DFT results

formula  space group  case  theory  volume [Å³ per atom]  observed
MnNi2Sb  P4/mmm  P4/mmm-ordered, unlike-pair fraction 67%  LDA  12.6  MnNi2Sb (Fm-3m): volume 13.50 Å³/atom (diffraction)
Cd6S3Se2Te  P4/mmm  under 8 GPa pressure  CHGNet 0.3.0 (machine-learned potential)  21.3  -
PdFe  P4/mmm  -  PBEsol  13.1  -
KInSTe  Pmm2  -  PET-OMAD-S (machine-learned potential)  35.9  -
Cu2Cd2N  P4/mmm  -  r2SCAN  15.7  -
Li2AgBi  F-43m  +1% strain applied along the [001] axis  r2SCAN  19.5  unstrained Li2AgBi (F-43m): volume 19.10 Å³/atom (diffraction)
ZnMn2Se4  Fd-3m  +0.5% strain applied along the [001] axis  PBEsol  20.4  -
ordered In0.25Ga0.75N  P3m1  -  MACE-MPA-0 (machine-learned potential)  12.7  -
ordered Ga0.75Al0.25N  P3m1  +0.5% (10-10) biaxial strain  GFN1-xTB (tight binding)  12.9  -
AgNi2Al3  P2/m  -  PBEsol  13.3  -
CdHgTe2  Cm  -  r2SCAN+D3(BJ)  34.7  -
Cr3TlTe3  P63/m  -  SevenNet-l3i5 (machine-learned potential)  24.0  -
ordered MgS0.5Se0.25Te0.25  Cmmm  -  PBE  21.4  -
ordered In0.75Ga0.25P0.5As0.5  Cm  +4.5% (001) biaxial strain  PBEsol  26.6  -
Sc5In2N7  R-3m  -  PET-OMat-S (machine-learned potential)  11.9  -
BaPbTi2O6  Pmm2  -  PBE  14.0  -
ordered Ge1.5Si0.5C  P3m1  under 1 GPa pressure  rVV10  15.9  -
InGaNAs  P3m1  -  PBE  19.7  -
LiMg2Pt  Fm-3m  +2% (111) biaxial strain  LDA  16.0  -
TlReS4  I41/amd  -  PET-MAD-S 1.6 (machine-learned potential)  29.6  -
TiSiO4  Cmmm  -1% strain applied along the [001] axis  PBEsol  9.1  -
Sr3GeS  P3m1  +2% (0001) biaxial strain  PBEsol  35.4  -
CuH4VO4  P-1  -  rVV10  9.6  -
CoPtFe2  Pmmm  -  PBEsol  12.2  -
ordered Mg0.5Cd0.5SnO3  Cm  -2% strain applied along the [100] axis  PBE  13.6  -
ordered Zr0.25Ti0.75O2  Cm  -3% (010) biaxial strain  rigid-ion Morse (force field)  11.7  -
TiAl2  Cmmm  -  LDA  15.2  volume 16.09 Å³/atom (diffraction)
ordered Na0.5Li0.5FeSb  P4mm  -  PBEsol  19.9  -
tetragonal LaOCl  -  -  PBE  19.9  volume 19.46 Å³/atom (diffraction)
half-Heusler NbCoSb  -  +1.6% (001) biaxial strain  PET-OMAD-S (machine-learned potential)  17.5  -
ZrTi6N7  C2/m  -  r2SCAN  9.9  -
GeSiC  Imm2  +1% (001) biaxial strain  PBEsol  14.3  -